Within GGA-PBEsol, Mn₂FeCoNi₂ [P3m1] (in the unit cell of Mn₂FePtNi₂) is found to have a density of electronic states g(E) within roughly 0.2 eV on either side of the Fermi level of 1.176 states/eV per atom, a near-EF spin polarization of -57.40 % and a maximum site-projected spin moment of 3.310 μ_B.

Within mBEEF, CeIrAl₄Ga₂ [P4/mmm] (remark: doubtful: a missing or small moment may come from starting with too little spin, or none) is found to have a density of electronic states g(E) within roughly 0.2 eV on either side of the Fermi level of 0.774 states/eV per atom.

Within HSE, RhRu₇ [Fm3̄m] is found to have a density of electronic states g(E) within roughly 0.2 eV on either side of the Fermi level of 0.663 states/eV per atom.

BaZrN2 [R-3m] was studied in GGA-PBEsol (remark: doubtful: the average over energy may be far from the value at the Fermi level itself, and can even change the other way), where its density of electronic states g(E) within roughly 0.2 eV on either side of the Fermi level equals 0.184 states/eV per atom.

Sc₅Co₄Pd [P4/mmm] (-2% (001) biaxial strain) was studied in GGA-PBEsol, where its density of electronic states g(E) within roughly 0.2 eV on either side of the Fermi level equals 0.415 states/eV per atom and its average in-plane stress (tensile positive) equals -4.610 GPa.

Within HSE, MoPt₃ [P6₃/mmc] is found to have a density of electronic states g(E) within roughly 0.2 eV on either side of the Fermi level of 0.510 states/eV per atom.

Within BEEF-vdW, CoCuIn [I4mm] is found to have a density of electronic states g(E) within roughly 0.2 eV on either side of the Fermi level of 0.719 states/eV per atom, an average vF of 2.898 10⁵ m/s, a shear modulus (VRH average) of 41.74 GPa, a polycrystalline Young's modulus (Hill) of 112.0 GPa, a second-order elastic constant C11 of 146.4 GPa and a second-order elastic constant C12 of 102.4 GPa.

Within rVV10, NbMoSe4 [Pm] is found to have a density of electronic states g(E) within roughly 0.2 eV on either side of the Fermi level of 0.625 states/eV per atom, a shear modulus (VRH average) of 27.95 GPa, a polycrystalline Young's modulus (Hill) of 70.53 GPa and a Hill-averaged Poisson ratio of 0.262.

eta2-AlCu [C2/m] (+0.75% biaxial strain in the (001) plane) was studied in r²SCAN, where its density of electronic states g(E) within roughly 0.2 eV on either side of the Fermi level equals 0.197 states/eV per atom, its energy relative to the unstrained structure equals 1.061 meV/atom and its average in-plane stress (tensile positive) equals 1.787 GPa.

Within r²SCAN+rVV10, TiHf5NiPt [Pmm2] is found to have a density of electronic states g(E) within roughly 0.2 eV on either side of the Fermi level of 1.112 states/eV per atom.

Within TM, Sn₂Pb₃Si₃ [Amm2] (+1.5% (001) biaxial strain) (remark: doubtful: the k-mesh, or the interpolation on it, may be too coarse) is found to have a density of electronic states g(E) within roughly 0.2 eV on either side of the Fermi level of 0.148 states/eV per atom.

Sr₂AgAl [P2₁/m] was studied in LDA, where its density of electronic states g(E) within roughly 0.2 eV on either side of the Fermi level equals 0.760 states/eV per atom.

Ru₃PtAl₄ [R3̄m] was studied in r²SCAN, where its density of electronic states g(E) within roughly 0.2 eV on either side of the Fermi level equals 0.302 states/eV per atom.

Within LDA, Sc₂MnCuC [P4/mmm] (remark: not the ground state) is found to have a density of electronic states g(E) within roughly 0.2 eV on either side of the Fermi level of 0.908 states/eV per atom, a maximum site-projected spin moment of 0.000 μ_B and a near-EF spin polarization of -38.06 %.

Ti₂NbCo₃ [Amm2] (under 10 GPa) was studied in GGA-PBEsol, where its density of electronic states g(E) within roughly 0.2 eV on either side of the Fermi level equals 1.324 states/eV per atom, its near-EF spin polarization equals -21.81 % and its maximum site-projected spin moment equals 0.861 μ_B.

ZrAgGe₂ [P4/nmm] was studied in HSE, where its density of electronic states g(E) within roughly 0.2 eV on either side of the Fermi level equals 0.390 states/eV per atom, its shear modulus (VRH average) equals 66.86 GPa, its polycrystalline Young's modulus (Hill) equals 168.3 GPa, its second-order elastic constant C11 equals 195.8 GPa, its second-order elastic constant C12 equals 100.9 GPa and its second-order elastic constant C13 equals 74.85 GPa.

Within HLE17, ordered Cd₀.₅Hg₀.₅Se₀.₅Te₀.₅ [P4/nmm] is found to have a density of electronic states g(E) within roughly 0.2 eV on either side of the Fermi level of 0.434 states/eV per atom.

Within GGA-PBEsol, TiPtGeSi [Pmn2₁] is found to have a density of electronic states g(E) within roughly 0.2 eV on either side of the Fermi level of 0.401 states/eV per atom.

Within LDA, Zr2Au4Cd3 [P-3m1] is found to have a density of electronic states g(E) within roughly 0.2 eV on either side of the Fermi level of 0.441 states/eV per atom.

SrZrSb [I4/mmm] (+1.2% (001) biaxial strain) was studied in GGA-PBEsol, where its density of electronic states g(E) within roughly 0.2 eV on either side of the Fermi level equals 0.985 states/eV per atom, its energy relative to the unstrained structure equals 2.608 meV/atom and its average in-plane stress (tensile positive) equals 1.159 GPa.

Within LDA, Rh₄LiGaGe₂ [P4/mmm] is found to have a density of electronic states g(E) within roughly 0.2 eV on either side of the Fermi level of 0.432 states/eV per atom.

Within r²SCAN, Lu₅FeAg₄ [P4/mmm] (in the unit cell of Sc₅FeAg₄) is found to have a density of electronic states g(E) within roughly 0.2 eV on either side of the Fermi level of 0.525 states/eV per atom.

Mo₃Ir₂Cu₃ [R32] was studied in optB88-vdW, where its density of electronic states g(E) within roughly 0.2 eV on either side of the Fermi level equals 0.714 states/eV per atom.

Within SG4, Ag₄SeO₅ [I4/m] (in the unit cell of Ag₄TeO₅) is found to have a density of electronic states g(E) within roughly 0.2 eV on either side of the Fermi level of 0.379 states/eV per atom.

Within PBEsol+SOC, UMn2Ge2 [I4/mmm] (remark: doubtful: the average over energy may be far from the value at the Fermi level itself, and can even change the other way) is found to have a density of electronic states g(E) within roughly 0.2 eV on either side of the Fermi level of 1.703 states/eV per atom.

Within GGA-PBEsol, Ti₂IrGa₃ [R3̄m] (in the unit cell of Hf₂IrGa₃) is found to have a density of electronic states g(E) within roughly 0.2 eV on either side of the Fermi level of 0.726 states/eV per atom.

CaIr₂Ga₂ [P4/mbm] was studied in optB88-vdW, where its density of electronic states g(E) within roughly 0.2 eV on either side of the Fermi level equals 0.286 states/eV per atom.

CoNi₂Se₄ [C2/m] (-0.5% (010) biaxial strain) was studied in HSE, where its density of electronic states g(E) within roughly 0.2 eV on either side of the Fermi level equals 0.347 states/eV per atom.

Within LDA, B2 iron monoaluminide (shear strain of +4.5% between the [001] and [110] directions) is found to have a density of electronic states g(E) within roughly 0.2 eV on either side of the Fermi level of 1.137 states/eV per atom, an average vF of 3.183 10⁵ m/s, a near-EF spin polarization of -55.46 %, a maximum site-projected spin moment of 0.607 μ_B, an energy relative to the unstrained structure of 11.25 meV/atom and a shear stress of 7.197 GPa. When unstrained FeAl (Pm-3m) is measured, the ordered moment is 0 μB (for Fe).

Within HISS, Zr₂Nb₂B₃ [C2/m] is found to have a density of electronic states g(E) within roughly 0.2 eV on either side of the Fermi level of 0.309 states/eV per atom.

Within HSEsol, CrRuFe₂P₄ [Pm] is found to have a density of electronic states g(E) within roughly 0.2 eV on either side of the Fermi level of 0.146 states/eV per atom, a near-EF spin polarization of -41.38 % and a maximum site-projected spin moment of 2.445 μ_B.

Within OFR2, UFeS₃ [Cmcm] (+2.4% axial strain in the [001] direction) is found to have a density of electronic states g(E) within roughly 0.2 eV on either side of the Fermi level of 0.661 states/eV per atom, a near-EF spin polarization of 98.13 % and a maximum site-projected spin moment of 1.917 μ_B.